When KZnSb in P4/nmm is calculated with PET-OMAD-S (machine-learned potential), the atomic volume is 27.9 Å³ per atom. Measurements on KZnSb (P63/mmc) find a volume of 31.24 Å³/atom (diffraction).